Calculated properties

Calculations on Ti4CN3 [Pmmm, orthorhombic] ((010) biaxial strain, ε = -2%) with GFN1-xTB (tight binding) yield a ΔE vs. the undeformed cell of 10.06 meV per atom and a mean biaxial stress (tension positive) of -9.091 GPa.
Calculations on NaSnP [P63mc, hexagonal] ((10-10) biaxial strain, ε = +3%) with DFT-r2SCAN yield a softest optical mode frequency at q = 0 (negative if unstable) of 27.83 cm⁻¹, an ε_∞ (isotropic average) of 8.971 and a long-wavelength index of refraction (isotropic average) of 2.995.
Calculations on RuIr [P-6m2, hexagonal] ((0001) biaxial strain, ε = -3.6%) with DFT-PBEsol yield an electronic density of states near the Fermi level (within about 0.2 eV) of 0.938 states/eV per atom, an average Fermi velocity of 5.711 10⁵ m/s and a mean biaxial stress (tension positive) of -33.68 GPa.
With SevenNet-0 (machine-learned potential), we obtain for 21R-SiC [R3m, rhombohedral] an average volume per atom of 10.5 A^3/atom. As measured, SiC (P3m1) has a volume of 10.35 Å³/atom (diffraction).
Calculations on Ta2O5 [C2/m] with DFT-PBEsol yield a calculated electronic band gap of 2.12 eV. In experiments on Ta2O5 (phase not stated), the band gap is 4.0 eV (n-type).
Calculations on CaNiCl5 [C2/c, monoclinic] with DFT-PBEsol yield a density of 2.950 g cm⁻³, an average nearest-neighbor distance ⟨d_NN⟩ of 2.307 Å, a cell length a of 10.39 Å, a lattice constant b of 6.939 Å, a c-axis lattice parameter of 9.466 Å and a conventional-cell β of 114.4 °.
Calculations on MgZn3S2Se2 [Cm, monoclinic] with DFT-PBEsol yield an E_f of -0.85 eV atom⁻¹.
Calculations on a two-dimensional crystal of As4Se3S3 (uniaxially strained by +1% along a shortest lattice vector) with PET-OMAD-S (machine-learned potential) (remark: doubtful: it relaxed to a cell whose proportions differ from the given one's by over 8%) yield a ΔE vs. the undeformed cell of 0.138 meV per atom and a 2D uniaxial stress σ (positive in tension) of 0.091 N/m.
With DFT-PBE, we obtain for HfZrN2 [P-6m2, hexagonal] (+2.4% uniaxial strain parallel to [0001]) an electronic density of states near the Fermi level (within about 0.2 eV) of 0.316 states/eV per atom, a ΔE vs. the undeformed cell of 10.12 meV per atom and a σ (uniaxial, tension positive) of 11.35 GPa.
Calculations on Mo3TaS8 [P-6m2, hexagonal] with optB88-vdW yield an average volume per atom of 18.7 A^3/atom.
Calculations on SnGe4Si [C2] with DFT-PBEsol yield a calculated electronic band gap of 0.30 eV.
Calculations on Fe9PtPdNi [Amm2] (-3% biaxial strain in the (100) plane) with DFT-PBEsol yield an electronic density of states near the Fermi level (within about 0.4 eV) of 1.175 states/eV per atom, a spin polarization ratio near the Fermi energy of -31.55 %, a max. atomic spin moment m_s of 2.586 μ_B and a mean biaxial stress (tension positive) of -4.175 GPa.